First-principles data

rhombohedral KPF6 (No. 148)
functional: DFT (PBEsol)
remark: doubtful: two programs disagree under PBEsol
static dielectric constant: 7

rhombohedral Sn3PO4F3 (No. 146)
functional: DFT (r2SCAN)
static dielectric constant: 16

orthorhombic MgLuAlO4 (No. 74)
functional: DFT (PBEsol)
static dielectric constant: 13

Lu2S2O6ClF (Pm)
functional: DFT (r2SCAN)
static dielectric constant: 7

thortveitite-type Sc2Si2O7
functional: r²SCAN+D3(BJ)-ATM
static dielectric constant: 10

monoclinic SrLaAgSe3 (No. 12)
functional: DFT (PBEsol)
remark: doubtful
static dielectric constant: 17

monoclinic CdZn5S4Te2 (No. 8)
functional: DFT (PBEsol)
remark: doubtful
static dielectric constant: 10

Mg5Se2Te3 (I-4m2), +1.6% uniaxial strain along [001], other dimensions held
functional: DFT (r2SCAN)
static dielectric constant: 7

Sc2InAl2GaN6 (Pm)
functional: DFT (PBEsol)
static dielectric constant: 39

trigonal ScInW2O8 (No. 164), at a pressure of 4 GPa
functional: DFT (PBEsol)
static dielectric constant: 12

tetragonal K2ZnGeO4 (No. 82)
functional: DFT (PBEsol)
static dielectric constant: 10

cubic K2ZrTeO6 (No. 225)
functional: r²SCAN+D3(BJ)
static dielectric constant: 17

triclinic ordered Hf0.25Zr0.75O2 (No. 1)
functional: DFT (PBEsol)
static dielectric constant: 25

KRbLi2Cd2O4 (Cm)
functional: DFT (PBEsol)
remark: doubtful
static dielectric constant: 11

MgZrIrTl (F-43m)
functional: DFT (PBEsol)
remark: doubtful
static dielectric constant: 39

Ga2Se2Te (I41md), +0.5% uniaxial strain along [001]
functional: DFT (PBEsol)
static dielectric constant: 10

tetragonal BeO (No. 136)
functional: LDA+U
static dielectric constant: 7
observed: BeO (P63mc): static permittivity 7.35 (293 K, dielectric measurement at 2 MHz)

hexagonal CaInAsO (No. 186)
functional: DFT (r2SCAN)
remark: doubtful
static dielectric constant: 15

Sr2ScO3Cl (P4/nmm), -3% uniaxial strain along [110]
functional: DFT (r2SCAN)
static dielectric constant: 21

RbScTe2 (R-3m), -1% uniaxial strain along [1-100]
functional: DFT (r2SCAN)
static dielectric constant: 14

monoclinic ordered Ga0.5Al0.5BN2 (No. 6)
functional: DFT (PBEsol)
static dielectric constant: 10

cubic LiHfIrGe (No. 216)
functional: DFT (PBEsol)
static dielectric constant: 27

monoclinic Ag3AlGa2O6 (No. 12), [001] axis strained uniaxially by +2%
functional: DFT (r2SCAN)
static dielectric constant: 11

rhombohedral Ca2In4S7O (No. 160)
functional: DFT (r2SCAN)
static dielectric constant: 13